Calculated properties

revTPSS predicts that AlB2-type niobium diboride (space group #191) has an energy of formation of -0.82 eV/atom. As measured, NbB2 (P6/mmm) has a formation enthalpy of -251 kJ/mol.
HSEsol predicts that C15 HfZn2 has a Debye temperature of 358 K. In experiments on it, the Debye temperature is 289 K (cubic Laves phase, MgCu2 type, polycrystal, calorimetric, at 0 K, zero field).
B3LYP gives orthorhombic BaFeF4 (space group #36) a volume of 16.0 Å³/atom. Measurements on it find a volume of 15.33 Å³/atom (diffraction).
r²SCANh predicts that monoclinic Pb3Bi(PO4)3 (space group #9) has a lattice constant a of 10.412 Å, a lattice constant b of 14.701 Å, a lattice constant c of 9.003 Å and a cell angle β of 125.27 degrees.
DFT (r2SCAN) predicts that cubic potassium niobium oxide has an energy of formation of -2.78 eV/atom. As measured, KNbO3 (orthorhombic perovskite, Amm2) has a formation enthalpy of -1336 kJ/mol (powder, 298 K, oxide melt solution calorimetry with thermochemical cycle).
DFT-PBE gives RbCu2VS4 (space group Ama2) an energy of formation of -0.85 eV/atom.
DFT-PBE gives α-lithium zinc phosphate a lattice constant a of 17.487 Å, a lattice constant b of 9.881 Å, a lattice constant c of 17.378 Å and a cell angle β of 111.01 degrees.
r²SCAN+D3 predicts that B2 RuAl (space group Pm-3m) has an energy of formation of -0.73 eV/atom. When RuAl (Pm-3m) is measured, the formation enthalpy is -124 kJ/mol (give or take 0.017, by direct synthesis calorimetry).